[TASK] Sn2Pt2SSe7 [Cm, no. 8], two-dimensional structure, 1L nanosheet: calculated smallest valence-to-conduction band gap at the same k-point = 1.679 eV
[hybrid DFT (HSE06)] Sn2InSbSe5 [Cmc2_1, no. 36], two-dimensional structure, thickness of 2 layers: calculated smallest valence-to-conduction band gap at the same k-point = 1.423 eV
[hybrid DFT (HSE06)] P4N6O(010) [Pnnm, no. 58], 3.4 Å thick layer: calculated smallest valence-to-conduction band gap at the same k-point = 2.180 eV
[hybrid DFT (HSE06)] Cd3HgS4 [Pmn21]: calculated smallest valence-to-conduction band gap at the same k-point = 1.744 eV
[AM05] GeSiO4(001) [P2_1/c, no. 14], 4.7 Å thick layer: calculated smallest valence-to-conduction band gap at the same k-point = 4.252 eV
[hybrid DFT (HSE06)] LiCaGaF6 [P312]: calculated smallest valence-to-conduction band gap at the same k-point = 9.165 eV
[HSE06+D3] scandium oxychloride [Pmmn, no. 59], two-dimensional structure, thickness of 2 layers: calculated smallest valence-to-conduction band gap at the same k-point = 6.054 eV
[hybrid DFT (HSE06)] BeCdSe2 [Pmc21]: calculated smallest valence-to-conduction band gap at the same k-point = 2.498 eV
[DFT (PBEsol)] Cs4TeHI(100) [I4mm, no. 107], 5.6 Å thick layer: calculated smallest valence-to-conduction band gap at the same k-point = 2.061 eV
[hybrid DFT (HSE06)] Cs2AgIrCl6(110) [Fm-3m, no. 225], 7.1 Å thick layer: calculated smallest valence-to-conduction band gap at the same k-point = 2.303 eV
[hybrid DFT (HSE06)] silver gallium oxide(100) [Pna2_1, no. 33], 13.6 Å thick layer: calculated smallest valence-to-conduction band gap at the same k-point = 1.742 eV; vs experiment: bulk AgGaO2 (β, Pna21): band gap = 2.1 eV
[hybrid DFT (HSE06)] SrTe2(100) [I4/mcm, no. 140], 6.9 Å thick layer: calculated smallest valence-to-conduction band gap at the same k-point = 2.070 eV
[DFT-LDA] SiSb2Te4 [R-3m, no. 166], two-dimensional structure, 1L nanosheet: calculated smallest valence-to-conduction band gap at the same k-point = 0.699 eV
[hybrid DFT (HSE06)] tantalum dioxide [P2_1/c, no. 14]: calculated smallest valence-to-conduction band gap at the same k-point = 1.367 eV; vs experiment: TaO2 (P42/mnm): band gap = 0.3 eV (film, spectroscopic ellipsometry)
[DFT (PBEsol)] RbNa5As2(010) [Immm, no. 71], 13.4 Å thick layer (remark: doubtful: the gap is so narrow that the bands may be crossed or inverted): calculated smallest valence-to-conduction band gap at the same k-point = 0.083 eV
[HISS] Zr3S5Te [P31m, no. 157], two-dimensional structure, 1L nanosheet: calculated smallest valence-to-conduction band gap at the same k-point = 2.342 eV